First-principles data

When LaIrGe$_{3}$ (I4mm, No. 107) (at 4 GPa) is calculated with MACE-MPA-0 (machine-learned potential) (remark: without LO-TO splitting), the highest phonon wavenumber at q = 0 (without LO–TO splitting) is 259 cm^-1.
When Li$_{2}$Mg$_{2}$CS (P4mm, No. 99) is calculated with PET-MAD-S 1.6 (machine-learned potential) (remark: without LO-TO splitting), the highest phonon wavenumber at q = 0 (without LO–TO splitting) is 530 cm^-1.
In experiments on unstrained Ga2S3 (Cc), the highest zone-centre phonon is 411 cm⁻¹ (powder, infrared spectroscopy). When Ga$_{2}$S$_{3}$ (gallium(III) sulfide) (R-3c, No. 167) (cell parameters taken from In$_{2}$S$_{3}$) is calculated with PET-OMat-S (machine-learned potential) (remark: without LO-TO splitting), the highest phonon wavenumber at q = 0 (without LO–TO splitting) is 240 cm^-1.
As measured, Si0.5Ge0.5 (diamond-type random alloy, Fd-3m) has a highest zone-centre phonon of 490 cm⁻¹ (film, 300 K, Raman scattering). We ran DFT (PBEsol) on SiGe (Pmma) (at 3 GPa) (remark: without LO-TO splitting) and found that its highest phonon wavenumber at q = 0 (without LO–TO splitting) is 500 cm^-1.
In experiments on unstrained HfO2 (monoclinic, P21/c), the highest zone-centre phonon is 774 cm⁻¹ (highest Raman-active mode, Raman spectroscopy). We ran DFT (PBE) on HfO$_{2}$ (hafnium oxide) (P4$_{2}$/nmc, No. 137) ((110)-plane biaxial strain: +3%, cell clamped out of plane) (remark: without LO-TO splitting) and found that its highest phonon wavenumber at q = 0 (without LO–TO splitting) is 623 cm^-1.
We ran GFN1-xTB (tight binding) on In7P6As (Cm) (remark: without LO-TO splitting) and found that its highest phonon wavenumber at q = 0 (without LO–TO splitting) is 345 cm^-1.
We ran MACE-MPA-0 (machine-learned potential) on SrPbTi2O6 (I4mm) (remark: without LO-TO splitting) and found that its highest phonon wavenumber at q = 0 (without LO–TO splitting) is 793 cm^-1.
In the lab, unstrained Al2O3 (corundum, R-3c) shows a highest zone-centre phonon of 751 cm⁻¹ (ceramic, Raman backscattering). When theta-alumina ((001)-plane biaxial strain: +1%) is calculated with DFT (PBEsol) (remark: without LO-TO splitting), the highest phonon wavenumber at q = 0 (without LO–TO splitting) is 815 cm^-1.
When δ-tungsten carbide is calculated with DFT (r2SCAN) (remark: without LO-TO splitting), the highest phonon wavenumber at q = 0 (without LO–TO splitting) is 619 cm^-1.
When Pb$_{3}$Ge$_{5}$ (Cm, No. 8) is calculated with PET-OMAD-S (machine-learned potential) (remark: without LO-TO splitting), the highest phonon wavenumber at q = 0 (without LO–TO splitting) is 245 cm^-1.
We ran DFT (PBEsol) on K$_{4}$Ag$_{2}$AsBi (Amm2, No. 38) ((001)-plane biaxial strain: +3%) (remark: without LO-TO splitting) and found that its highest phonon wavenumber at q = 0 (without LO–TO splitting) is 214 cm^-1.
When ScAl5N6 (C2/m) (+2% uniaxial strain along [010]) is calculated with DFT (PBEsol) (remark: without LO-TO splitting), the highest phonon wavenumber at q = 0 (without LO–TO splitting) is 741 cm^-1.